HSE06 hybrid DFT predicts that CaTiGe$_2$O$_7$ in No. 5 ((001) in-plane biaxial strain of +1%) has a calculated energy gap of 4.94 eV.

PBEsol+D3(BJ) gives anorpiment (As$_2$S$_3$) (pressure: 0.5 GPa) (remark: doubtful: it relaxed to a cell whose proportions differ from the given one's by over 8%) a volume per atom of 20.9 Å³/atom. In the lab, As2S3 (P-1) at ambient pressure shows a volume of 24.42 Å³/atom (diffraction).

optPBE-vdW gives Ir$_2$Pt$_2$Cu$_3$ intermetallic in No. 12 a calculated energy gap of 0.00 eV.

HSE06@PBE gives NaReO$_4$ (sodium rhenium oxide) in No. 141 a calculated energy gap of 5.63 eV.